Experiment gives AgBr (Fm-3m) a volume of 24.07 Å³/atom (diffraction). B2 silver(I) bromide was studied in r2SCAN+D3(BJ)+SOC, where its mean atomic volume equals 22 A^3/atom.
Within r2SCAN+rVV10, Ge<sub>2</sub>Ga<sub>2</sub>Te<sub>5</sub> (space group P-3m1) (+1% biaxial strain in the (0001) plane) is found to have a mean atomic volume of 27 A^3/atom.
MnAg (space group R-3m) was studied in DFT (PBEsol) (remark: not the ground state), where its mean atomic volume equals 15 A^3/atom.
Within PET-MAD-S 1.6 (machine-learned potential), In5Te3S2 (space group I4/mmm) (-3% uniaxial strain along [100]) is found to have a mean atomic volume of 27 A^3/atom.
HgZn<sub>3</sub>S<sub>2</sub>Te<sub>2</sub> (space group P3m1) was studied in Stillinger-Weber (force field), where its mean atomic volume equals 25 A^3/atom.
Experimentally, K2NiF4 (I4/mmm) has a volume of 15.06 Å³/atom (diffraction). Within DFT (PBE), K2NiF4 (space group I4/mmm) is found to have a mean atomic volume of 16 A^3/atom.
Within DFT (r2SCAN), Nb2V2CN3 (space group Imm2) (+1.5% uniaxial strain along [001]) is found to have a mean atomic volume of 10 A^3/atom.
NaLaPb<sub>2</sub>O<sub>6</sub> (space group Amm2) was studied in SevenNet-0 (machine-learned potential), where its mean atomic volume equals 16 A^3/atom.
Within DFT (PBE), Sn<sub>2</sub>PbP<sub>2</sub> (space group P-4m2) is found to have a mean atomic volume of 26 A^3/atom.
Within DFT (r2SCAN), Pb2GeSiO8 (space group I-4) is found to have a mean atomic volume of 11 A^3/atom.
In the lab, ZrN (Fm-3m) shows a volume of 11.99 Å³/atom (diffraction). rock-salt zirconium mononitride was studied in DFT (LDA), where its mean atomic volume equals 12 A^3/atom.
In experiments on RuTa (Pm-3m), the volume is 16.19 Å³/atom (diffraction). β-RuTa was studied in PET-MAD-S 1.6 (machine-learned potential), where its mean atomic volume equals 16 A^3/atom.
Within DFT (PBEsol), ScAlN<sub>2</sub> (space group C2/m) (+1% biaxial strain in the (001) plane) is found to have a mean atomic volume of 10 A^3/atom.
Within DFT (PBE), Co<sub>3</sub>Pt<sub>2</sub>Pd<sub>2</sub> (space group I4/mmm) is found to have a mean atomic volume of 14 A^3/atom.
Within Stillinger-Weber (force field), Cd<sub>5</sub>S<sub>4</sub>Se (space group R3m) is found to have a mean atomic volume of 25 A^3/atom.
Within DFT (PBEsol), LiSbS2 (space group C2/c) is found to have a mean atomic volume of 20 A^3/atom.
Measurements on ZrTe (P-6m2) find a volume of 23.63 Å³/atom (diffraction). Within DFT (PBEsol), WC-type zirconium monotelluride is found to have a mean atomic volume of 23 A^3/atom.
Within DFT (PBE), Pt<sub>8</sub>GeSi<sub>7</sub> (space group Pm) (-2.4% biaxial strain in the (001) plane) is found to have a mean atomic volume of 15 A^3/atom.
RbNa<sub>5</sub>S<sub>6</sub> (space group Amm2) (+1.5% biaxial strain in the (010) plane) was studied in DFT (LDA), where its mean atomic volume equals 23 A^3/atom.
phenacite-type germanium(IV) nitride (+0.5% biaxial strain in the (0001) plane) was studied in DFT (PBEsol), where its mean atomic volume equals 13 A^3/atom.
Within DFT (PBE), AuSnTeSe (space group R3m) is found to have a mean atomic volume of 26 A^3/atom.
Within DFT (PBEsol), Cd3ZnS2Se2 (space group Pm) (-2.4% biaxial strain in the (001) plane) is found to have a mean atomic volume of 24 A^3/atom.
Within MACE-MPA-0 (machine-learned potential), anti-CdI2-type tungsten semicarbide is found to have a mean atomic volume of 13 A^3/atom.
Cu<sub>3</sub>NbSe<sub>2</sub>S<sub>2</sub> (space group Cmm2) was studied in DFT (PBEsol), where its mean atomic volume equals 21 A^3/atom.
In experiments on unstrained Zn2As2O7 (C2/c), the volume is 12.13 Å³/atom (240 K, diffraction). Within DFT (r2SCAN), Zn<sub>2</sub>As<sub>2</sub>O<sub>7</sub> (zinc pyroarsenate) (space group C2/m) (+2% biaxial strain in the (010) plane) is found to have a mean atomic volume of 12 A^3/atom.
Within DFT (r2SCAN), KCu<sub>4</sub>Se<sub>3</sub> (space group P4/mmm) is found to have a mean atomic volume of 19 A^3/atom.
Within DFT (PBEsol), InGaMgO<sub>4</sub> (space group R3m) is found to have a mean atomic volume of 12 A^3/atom.
Within CHGNet 0.3.0 (machine-learned potential), Sn<sub>4</sub>Ge<sub>3</sub>C (space group P-43m) is found to have a mean atomic volume of 26 A^3/atom.
AuCuSn<sub>2</sub> (space group Imm2) (+1% biaxial strain in the (010) plane) was studied in DFT (PBEsol), where its mean atomic volume equals 21 A^3/atom.
In the lab, unstrained KMgF3 (Pm-3m) shows a volume of 12.70 Å³/atom (diffraction). Within DFT (PBEsol), perovskite potassium magnesium trifluoride (-1.5% uniaxial strain along [110]) is found to have a mean atomic volume of 13 A^3/atom.
Within PET-OMat-S (machine-learned potential), RuGe (space group Pm-3m) (+2.4% uniaxial strain along [001]) is found to have a mean atomic volume of 14 A^3/atom.
Within DFT (PBE), Pb<sub>3</sub>CdSeTe<sub>3</sub> (space group Pmmm) (-2.4% uniaxial strain along [010]) is found to have a mean atomic volume of 32 A^3/atom.